Calculated properties

According to r2SCAN+rVV10, Ge₃SiTe₅ in R3̄m has an energy of formation of 0.02 eV per atom. According to r2SCAN+rVV10, PRhS in Pca2₁ has a density of 6.11 g/cm³, an energy above competing phases of -221 meV/atom and a cohesive energy of 5.04 eV/atom. As measured, PRhS (pyrite type) has a density of 6.14 g/cm³ (298 K, X-ray density). According to r2SCAN, Cl₂F₄K₂Re in R3̄ (remark: the magnetic order is undecided) has a largest atomic moment of 1.82 μB, a magnetisation of 0.07 T and a lead of parallel spins over the best other order of -3 meV per magnetic atom. According to r2SCAN, B₄In₃ in R3̄m has a density of 5.69 g/cm³, an energy above competing phases of 244 meV/atom, a cohesive energy of 4.32 eV/atom and a states at Fermi level of 0.26 per eV per atom. At the r2SCAN+U level, vanadium monoxide in C2/m shows a volume of 10.0 Å³ per atom. Measurements on VO (Fm-3m) find a volume of 8.57 Å³/atom (diffraction). At the r2SCAN level, AsC₄Ta₄Ti in P6₃/mmc shows a shear modulus of 173.9 GPa and a Young's modulus of 431 GPa. At the HSE06 level, KSn4S8 in C2/m shows a computed least direct gap of 1.00 eV. At the the RPA on the volume (on r2SCAN's orbitals) level, GeSc₃ in Cmcm shows a volume by the RPA of 21.85 Å³ per atom. According to r2SCAN+rVV10, GeO₇Ru₂ in Pnna has a net moment of 0.00 μB per atom. According to HSE06, Br₉Cs₃Fe₂ in R3̄c has a computed band gap of 2.68 eV. At the PBEsol level, CrNb5O6 in P4/mmm shows a bulk modulus of 259 GPa. At the r2SCAN level, cesium tellurite in P3̄m1 shows a net moment of 0.00 μB per atom. At the r2SCAN level, strontium manganate(VI) in I4₁/a shows a density of 4.17 g/cm³, an energy above competing phases of 36 meV/atom, a cohesive energy of 4.89 eV/atom and a states at Fermi level of 0.45 per eV per atom. According to an optimally tuned hybrid (PBE-based), Ca₂CdO₃ in I4/mmm has a tuned share of exact exchange at short range of 26.6 % and a spread of the Wannier function that it's tuned on of 1.16 Å². According to HSE06, vanadium dioxide(B) in C2/m has a computed least direct gap of 1.76 eV, a density of 4.07 g/cm³ and an energy above competing phases of -28 meV/atom. As measured, it has a density of 4.05 g/cm³ (VO2(B)). At the r2SCANh level, LuNaO₆WZn in P2₁ shows a net moment of 0.00 μB per atom. According to r2SCAN, the (101̄1) surface plane of Co₃Pd₉Ti₄ in P3̄m1 has a surface energy of 1.97 J/m². At the r2SCAN+rVV10 level, NbSn₃Te₅ in P1 shows an energy of formation of -0.35 eV per atom. According to r2SCAN, NiSb₃Ti₅ in P6₃/mcm has an energy of formation of -0.57 eV per atom. At the r2SCAN+U level, Cu₂₀Fe₂O₁₃ in R3̄m shows a computed band gap of 0.49 eV. At the r2SCAN+U+rVV10 level, CoInF7 in P21 shows a net moment of 0.00 μB per atom. At the HSE06 level, Li₄MnO₇Si₂ in Cc shows a volume of 10.3 Å³ per atom. At the r2SCAN level, boron thiophosphate in I4̄ shows a shear modulus of 31 GPa and a Young's modulus of 76 GPa. At the the relaxation of a second structure type (r2SCAN) level, fluorite CdF2 in Fm-3m shows a computed functional's gap in the rutile form of 3.57 eV.